Q: What does DFT-PBE give for InGaAlN₃ (#156) (at 1.5 GPa)?
A: The a-axis length is 3.286 angstrom, the lattice constant c is 16.19 angstrom, the D_calc is 5.562 g/cm3, the mean NN distance is 1.960 angstrom, the shortest In nearest-neighbour distance is 2.090 angstrom and the distance from In to its farthest first-shell neighbor is 2.195 angstrom.

Q: What does PBE+D3(BJ) give for VHfTaSe6 (P3m1) (+3% biaxial strain in the (0001) plane, other dimensions held)?
A: The net spin moment is 0.13 μB per atom.

Q: What does DFT (r2SCAN) give for Ta2NbCo9 (P-3m1) (at 10 GPa)?
A: The a-axis length is 5.034 angstrom, the lattice constant c is 6.167 angstrom, the D_calc is 12.09 g/cm3, the mean NN distance is 2.516 angstrom, the shortest Nb nearest-neighbour distance is 2.515 angstrom and the distance from Nb to its farthest first-shell neighbor is 2.517 angstrom.

Q: What does MEAM (force field) give for TiAl (P4/nmm) (-0.5% uniaxial strain along [100])?
A: The wavenumber of the lowest-lying optical phonon at the Brillouin zone centre (negative if imaginary) is 90.17 cm⁻¹.

Task: estimate the DFT-PBE result for a two-dimensional crystal of ordered ZrS₀.₅Se₁.₅.
Answer: EA 5.52 eV

Q: What does DFT (LDA) give for ScVGe4 (F222) (-0.5% biaxial strain in the (010) plane)?
A: The calculated E_gap is 0.00 eV.

Q: What does PET-OMat-S (machine-learned potential) give for ordered Zr₀.₅Ti₀.₅Si₂ (#22)?
A: The cell volume per atom is 15.5 Å³/atom.

Task: estimate the DFT-PBEsol result for TiTaNb2N4 (P3m1) (+3% biaxial strain in the (0001) plane, other dimensions held).
Answer: calculated E_gap 0.00 eV

Task: estimate the rSCAN result for HgTe (P63mc).
Answer: calculated E_gap 0.00 eV
In experiments on HgTe (F-43m), the band gap is 0 eV (a semimetal, at an unstated temperature).

Task: estimate the DFT-PBE result for ordered ZnS₀.₅Se₀.₅ (#160).
Answer: formation energy -0.75 eV atom⁻¹

Task: estimate the PET-OMat-S (machine-learned potential) result for Ga₃Al₂N₂Sb₃ (#8).
Answer: bulk modulus B0 71 GPa

Task: estimate the DFT-PBEsol result for ordered Cs₀.₅Na₁.₅Se₃ (#8).
Answer: cell volume per atom 27.3 Å³/atom